First-principles data

Formula  Method  Remark  Highest phonon wavenumber at q = 0 (without LO–TO splitting) [cm⁻¹]  experiment
GaAs  DFT-r2SCAN  without LO-TO splitting  265  highest zone-centre phonon 267.5 cm⁻¹ (zone-centre TO phonon)